At the r²SCAN level, Al2AsSb in P-4m2 shows a bulk modulus of 65 GPa.
According to revTPSS, monoclinic ordered MoSnS2.5Se1.5 in No. 8 has a calculated band gap of 0.00 eV.
According to GGA-PBEsol, a 2D form of ordered Ta0.5Nb0.5SeSI2 (+3% uniaxial strain in its plane, at right angles to a shortest lattice vector) has an ionization potential of 5.12 eV.
According to DFT-LDA, rock-salt scandium nitride in No. 225 (+1.2% uniaxial strain along [110]) has a volume of 11.0 Å³/atom. Measurements on unstrained ScN (Fm-3m) find a volume of 10.94 Å³/atom (diffraction).